First-principles data

crystal	symmetry	case	theory	result	measured
NaCoF4 (sodium cobalt fluoride)	Cmmm, No. 65	-	PBEsol+U	G_VRH 15.48 GPa; Young's modulus (Voigt–Reuss–Hill average) 42.28 GPa; largest atomic spin magnetic moment 3.245 μB; Poisson's ratio νH in the Hill approximation 0.365; polycrystalline P-wave velocity 4.618 km/s; speed of sound (shear waves, polycrystal) 2.127 km/s	-
Ba2SnPbO6 (barium tin lead oxide)	I4/m, No. 87	(100) surface plane, film thickness 8.9 Å	r2SCAN meta-GGA	electron affinity χ 5.26 eV	-
ordered K0.5Na0.5ZnF3	Fm-3m, No. 225	-	DFT (PBEsol)	me* 0.44 mₑ	-
bismuth (Bi)	-	(0001)-cut slab, thickness of about 8 Å, with substitution of the outermost Bi by In	DFT-LDA	electronic DOS in a window of about ±0.2 eV centered on the Fermi energy 0.412 states/eV per atom	-
NbVN2 (niobium vanadium nitride)	P3m1, No. 156	(11-20) surface plane, film thickness 4.6 Å	DFT (PBEsol)	surface energy 1.55 J/m2	-
germanium (Ge)	-	-	DFT-LDA	atomic volume 22.8 Å3/atom	volume 22.63 Å³/atom (diffraction)
(0001) alpha-quartz silica surface	P3121, No. 152	film thickness 5.5 Å	HSE06@PBE	valence band maximum below the vacuum level 9.71 eV	SiO2 (amorphous): ionisation energy 9.4 eV
Ti3Ta3Al2C4 (titanium tantalum aluminum carbide)	P-3m1, No. 164	substitutional zirconium on the tantalum site (6-fold site), 1-in-12 replacement	r2SCAN meta-GGA	ΔE_sub 0.03 eV	-
TiTaO4	Cmmm	(010) surface, 6.7 Å film	DFT (PBEsol)	electronic DOS in a window of about ±0.2 eV centered on the Fermi energy 0.385 states/eV per atom; spin polarisation of the electronic states near the Fermi level 56.01 %; largest atomic spin magnetic moment 0.689 μB	-
B2 KCl	Pm-3m	(110) surface, 10.8 Å film	DFT (PBE)	theoretical electronic band gap 4.21 eV	bulk KCl (NaCl structure, Fm-3m): band gap 8.5 eV (approximate value)
CaSnO3	Pnma	-	DFT (PBE)	theoretical lowest direct band-gap energy E_dir 2.393 eV	-
copper (Cu)	-	(110) surface plane, film thickness 7.5 Å	DFT (PBEsol)	work function Φ 4.56 eV	work function 4.48 eV (single crystal, (110) face, photoelectric yield)